* rock-salt PbTe in Fm-3m: BEEF-vdW isotropic modulus of rigidity 22.5 GPa, Young's modulus (isotropic average) 55.8 GPa, Poisson's ratio (polycrystalline average) 0.242, stiffness matrix element C11 96.9 GPa, stiffness matrix element C12 5.6 GPa, stiffness matrix element C13 5.6 GPa [expt.: shear modulus = 21.1 GPa (rock salt, ultrasonic sound velocity), Young's modulus = 56.9 GPa, Poisson's ratio = 0.27 (cubic, polycrystal, 293 K), C11 = 107.95 GPa (single crystal, 303.2 K), C12 = 7.7 GPa (altaite, 298 K)]
* Tl2Hg3Se4 in C2/c: r2SCAN atomic volume 29.3 A^3/atom [expt.: volume = 27.26 Å³/atom (293 K, diffraction)]
* rock-salt EuTe: RPBE longitudinal sound velocity 2.99 km s⁻¹, v_T 1.82 km s⁻¹, Debye temperature T_D 177 K [expt.: Debye temperature = 189 K (single crystal, from elastic constants, from ultrasonic elastic constants at 77.6 K)]
* monoclinic Li2ZrO3 in C2/c: PET-MAD (a learned potential that was trained on r2SCAN), at its own relaxed structure and not DFT's atomic volume 10.1 A^3/atom
* Heusler Co2FeGe: r2SCAN atomic volume 11.6 A^3/atom
* BaNiF4 in Cmc21: B3LYP (remark: in its own antiferromagnetic order) net magnetization 0.00 μB per atom
* La2ZrS5 in Pnma: PBE0 formation energy per atom -2.25 eV per atom
* orthorhombic GdMnO3: vdW-DF-cx Gd spin moment 6.76 μ_B, Mn spin moment 3.22 μ_B
* orthorhombic Ag2SO4: revPBE+D3 atomic volume 14.0 A^3/atom [expt.: volume = 13.40 Å³/atom (diffraction)]
* trigonal Cs3Sb2Cl9 in P321: r2SCAN formation energy per atom -1.65 eV per atom
* Mg2Pb in Fm-3m: HSE06 bulk modulus K 42 GPa [expt.: bulk modulus = 38.6 GPa]
* HgCl2 in Pnma: rev-vdW-DF2 computed band-gap energy 2.65 eV [expt.: band gap = 4.4 eV]
* Tl2Ba2CaCu2O8 in I4/mmm: revTPSS Cu spin moment 0.00 μ_B
* CeNi2Al3 in P6/mmm: revTPSS formation energy per atom -0.56 eV per atom
* pyrochlore Nd2Zr2O7: BLYP (remark: 4f levels left out) computed band-gap energy 3.65 eV
* BaPd(IO3)4 in P1: PBE+D3 computed band-gap energy 1.94 eV [expt.: band gap = 1.97 eV (UV-vis diffuse reflectance)]
* CsSnI3 in Pnma: PBEsol (remark: it relaxed far from the starting structure) formation energy per atom -0.94 eV per atom
* Cr23C6 in Fm-3m: PBE0 atomic volume 12.0 A^3/atom [expt.: volume = 10.41 Å³/atom (diffraction)]
* In4(P2S6)3 in P21/c, at the r2SCAN+rVV10 geometry: r2SCANh computed band-gap energy 2.56 eV
* 1T-ZrS2 in P-3m1: PBEsol formation energy per atom -1.57 eV per atom [expt.: formation enthalpy = -577.4 kJ/mol (hexagonal, 298 K)]
* delafossite CuGaO2 in R-3m: rVV10 atomic volume 11.6 A^3/atom [expt.: volume = 11.32 Å³/atom (diffraction)]
* Rb2CuCl4 in Cmce: AM05 isotropic modulus of rigidity 7.29 GPa, Young's modulus (isotropic average) 18.3 GPa, Poisson's ratio (polycrystalline average) 0.258, stiffness matrix element C11 31.4 GPa, stiffness matrix element C12 8.1 GPa, stiffness matrix element C13 8.2 GPa
* InCl3 in C2/m: vdW-DF2 a-axis lattice constant 6.655 Å, b lattice parameter 11.499 Å, length of lattice vector c 6.418 Å, interaxial angle β 109.86 degrees [expt.: a = 6.415, b = 11.09, c = 6.292 Å (229.99 K, X-ray diffraction, on the paper's own axes)]
* sursassite (Mn2Al3Si3O11(OH)3): revPBE stiffness matrix element C33 230 GPa, stiffness matrix element C44 45.1 GPa, stiffness matrix element C66 80.2 GPa
* Rh2VSn in I4/mmm: r2SCAN+rVV10 atomic volume 15.1 A^3/atom [expt.: volume = 15.04 Å³/atom (diffraction)]
* CoP3 in Im-3: rVV10 a-axis lattice constant 7.806 Å [expt.: a = 7.707 Å]
* γ'-MoC in P63/mmc: PBEsol isotropic modulus of rigidity 145 GPa, Young's modulus (isotropic average) 384 GPa, Poisson's ratio (polycrystalline average) 0.321, stiffness matrix element C11 535 GPa, stiffness matrix element C12 174 GPa, stiffness matrix element C13 337 GPa [expt.: MoC (hexagonal): Poisson's ratio = 0.204]
* FeV2O4 in Fd-3m: r2SCAN+U Fe spin moment 3.32 μ_B, V spin moment 1.53 μ_B [expt.: ordered moment = 0.85 μB (spinel, for V)]
* CuB2O4 in I-42d, at the r2SCAN+rVV10 geometry: HSE06 (remark: on the structure from r²SCAN+rVV10) ion-clamped dielectric constant 3.15
* YPtSb in F-43m: B3LYP atomic volume 24.7 A^3/atom [expt.: volume = 23.05 Å³/atom (diffraction)]
* B2 NiAl in Pm-3m: HSE06+D3 formation energy per atom -0.79 eV per atom [expt.: formation enthalpy = -133 kJ/mol (give or take 0.018, at room temperature, by solution calorimetry)]
* eitelite Na2Mg(CO3)2: r2SCAN+rVV10 atomic volume 10.2 A^3/atom [expt.: volume = 10.54 Å³/atom (diffraction)]